compound & symmetry & functional & V/N [Å³ per atom] & experiment \\
\hline
YAl2InN4 & Pmmm & PBEsol & 11.3 & - \\
NaAgSc2TeSe3 & Pmmm & PBE & 23.0 & - \\
YScIn2Al2N6 & Pm & r2SCAN & 11.3 & - \\
TiS2 & P-3m1 & PBE+D3(BJ) & 17.9 & volume 19.14 Å³/atom (diffraction) \\
rhombohedral CdInAlS$_4$ & R3m, no. 160 & PET-MAD-S 1.6+D3(BJ) (machine-learned potential) & 22.8 & - \\
tetragonal ferrous sulfide & P4/nmm, no. 129 & PBE+D3(BJ) & 15.6 & volume 17.03 Å³/atom (298 K, diffraction) \\
Li2O & Fm-3m & rigid-ion Morse (force field) & 8.2 & volume 8.19 Å³/atom (diffraction) \\
rhombohedral ordered Sn$_{0.5}$Ge$_{0.5}$ & R$\bar{3}$m, no. 166 & PBE & 30.4 & - \\
cubic strontium titanium oxide & Pm$\bar{3}$m, no. 221 & PBE & 12.2 & volume 11.85 Å³/atom (diffraction) \\
Cd2HgZn5S8 & Pm & PBE+D3(BJ) & 21.4 & - \\
ε-tricopper antimonide & - & r2SCAN & 14.6 & - \\
monoclinic GeSiN$_2$O & Cc, no. 9 & SevenNet-l3i5 (machine-learned potential) & 13.1 & - \\
KNaTaNbO6 & F-43m & r2SCAN & 12.5 & - \\
tetragonal Cs$_2$CaSnBr$_6$ & P4/mmm, no. 123 & PET-OMAD-S (machine-learned potential) & 37.2 & - \\
tetragonal FeCoPtNi & P4mm, no. 99 & PET-OMat-S (machine-learned potential) & 12.5 & - \\
orthorhombic WMo$_2$ & Fmmm, no. 69 & PBEsol & 15.5 & - \\
tetragonal Ag$_2$NiSn & P4/nmm, no. 129 & PET-OMat-S (machine-learned potential) & 17.1 & - \\
V2MnCo & P4/mmm & PBEsol & 11.6 & - \\
orthorhombic CoNi$_2$Al$_3$ & Cmmm, no. 65 & EAM (force field) & 13.2 & - \\
tetragonal ordered CuIn$_{0.5}$Ga$_{0.5}$Se$_2$ & I$\bar{4}$2m, no. 121 & PET-MAD-S 1.6 (machine-learned potential) & 23.2 & - \\
Na3AgC2O6 & P-6m2 & PBEsol+D3 & 11.9 & - \\
trigonal ScCuS$_2$ & P3m1, no. 156 & SevenNet-0+D3(BJ) (machine-learned potential) & 17.6 & volume 18.40 Å³/atom (diffraction) \\
CuPt-ordered GaP$_{0.5}$As$_{0.5}$ & - & PBE+D3(BJ) & 21.9 & - \\
periclase (magnesia) & - & PBE & 9.6 & volume 9.35 Å³/atom (300 K, diffraction) \\
B2NP & P3m1 & MACE-MPA-0 (machine-learned potential) & 9.1 & - \\
Cd6SeSTe4 & Cm & PET-OMat-S (machine-learned potential) & 33.4 & - \\
trigonal ordered Sn$_{0.25}$Si$_{0.5}$Ge$_{0.25}$ & P3m1, no. 156 & PET-OMat-S (machine-learned potential) & 24.9 & - \\
monoclinic H$_2$YGaO$_4$ & Pm, no. 6 & PBE & 10.0 & - \\
tetragonal K$_5$SrCaP$_3$ & I$\bar{4}$m2, no. 119 & MACE-MPA-0+D3(BJ) (machine-learned potential) & 30.3 & - \\
rhombohedral ScBiAl$_2$O$_6$ & R3, no. 146 & WC & 10.4 & - \\
trigonal SnSSe & P3m1, no. 156 & PET-OMAD-S+D3(BJ) (machine-learned potential) & 22.5 & - \\
pyrite-type titania & - & MACE-MPA-0 (machine-learned potential) & 9.8 & TiO2 (P42/mnm): volume 10.41 Å³/atom (diffraction) \\